tetragonal BaMgAl (I4/mmm, no. 139) (+2% uniaxial strain along [110]) was studied in AM05, where its density of states within about 0.2 eV of the Fermi level equals 0.699 states/eV per atom, its energy relative to the unstrained cell equals 1.727 meV/atom and its uniaxial stress, positive in tension equals 0.877 GPa.

MoN (P63/mmc) (at 4.5 GPa) was studied in r2SCAN, where its phonon-limited resistivity at 300 K equals 16.8 μΩ cm.

Experimentally, unstrained CaF2 (Fm-3m) has a volume of 13.50 Å³/atom (100 K, diffraction). Within r2SCAN, cubic CaF2 (Fm-3m, no. 225) (+3% biaxial strain in the (110) plane) is found to have a volume of 13.9 Å³ per atom.

Within r²SCANh, MgZn5S2Te4 (P3m1) is found to have a computed smallest direct gap of 1.514 eV.

tetragonal LaTa2Ge2 (I4/mmm, no. 139) was studied in LDA, where its formation energy equals -0.56 eV per atom.

rhombohedral Zr3Nb3N4 (R32, no. 155) was studied in PBEsol, where its density of states within about 0.2 eV of the Fermi level equals 0.518 states/eV per atom, its shear modulus (Hill average) equals 122.2 GPa, its Young's modulus (Hill average) equals 315.4 GPa, its elastic constant C11 equals 429.8 GPa, its elastic constant C12 equals 131.4 GPa and its elastic constant C13 equals 185.3 GPa.

trigonal Pd2AuIn3 (P-3m1, no. 164) was studied in HSE06 (remark: without LO-TO splitting), where its highest zone-center phonon equals 140 cm⁻¹.

orthorhombic CsMgAgS2 (Cmme, no. 67) (+1.5% biaxial strain in the (010) plane) was studied in AM05, where its volume equals 27.9 Å³ per atom.

Within GFN1-xTB (tight binding), monoclinic Pb5HgTe6 (C2/m, no. 12) (remark: without LO-TO splitting) is found to have a highest zone-center phonon of 157 cm⁻¹.

trigonal Hg2ZnSSe2 (P3m1, no. 156) was studied in LDA (remark: doubtful: it includes the strain energy of another functional's geometry), where its formation energy equals -0.35 eV per atom.

monoclinic MnPtNi4 (P2/m, no. 10) was studied in r2SCAN, where its magnetic moment equals 1.17 μB per atom.

Within r2SCAN, Mg3InN (Pm-3m) is found to have a Poisson's ratio (Hill average) of 0.234, a longitudinal speed of sound in a polycrystal of 5.983 km/s, a transverse speed of sound in a polycrystal of 3.526 km/s and an elastic Debye temperature of 457.0 K.

trigonal MgCd7SSe7 (P3m1, no. 156) (-1% biaxial strain in the (0001) plane) was studied in DD-PBE0, where its computed smallest direct gap equals 1.779 eV.

Within LDA, orthorhombic Ga4P2AsSb (Pmm2, no. 25) is found to have an electron effective mass of 0.06 electron masses.

Ba2MgS2Br2 (I4/mmm) was studied in PBEsol (remark: without LO-TO splitting), where its highest zone-center phonon equals 380 cm⁻¹.

rhombohedral B4PBiSb2 (R3m, no. 160) was studied in r2SCAN, where its lowest optical phonon at the zone centre (negative if imaginary) equals 67.36 cm⁻¹.

tetragonal LiZn2AlSe4 (I-42m, no. 121) was studied in r2SCAN, where its volume equals 22.8 Å³ per atom.

Within r2SCAN, tetragonal ScHfTaO6 (P4_2nm, no. 102) (+4.5% uniaxial strain along [100]) (remark: without LO-TO splitting) is found to have a highest zone-center phonon of 819 cm⁻¹.

Measurements on unstrained ZrS (P4/nmm) find a volume of 19.88 Å³/atom (diffraction). Within r2SCAN, tetragonal ZrS (P4/nmm, no. 129) (+0.8% biaxial strain in the (110) plane) is found to have a volume of 18.2 Å³ per atom.

Within TPSS, tetragonal BaCoRhGe2 (I-4m2, no. 119) is found to have a formation energy of -0.54 eV per atom.

Within AM05+U, monoclinic Cu2CdSiS2Te2 (C2, no. 5) (-2% uniaxial strain along [001]) is found to have a volume of 22.8 Å³ per atom.

trigonal Hf2TaSe4Te2 (P3m1, no. 156) was studied in rVV10, where its density of states within about 0.2 eV of the Fermi level equals 0.400 states/eV per atom.

Within PBEsol+DMFT, K2CoF2Br2 (C2/m) (-1% biaxial strain in the (001) plane) is found to have a largest lasting moment of a d shell in the paramagnet of 2.949 μB and a largest instantaneous moment of a d shell of 2.962 μB.

Within PET-OMAD-S (machine-learned potential), tetragonal Ti3InZn2 (P4/mmm, no. 123) is found to have a volume of 16.0 Å³ per atom.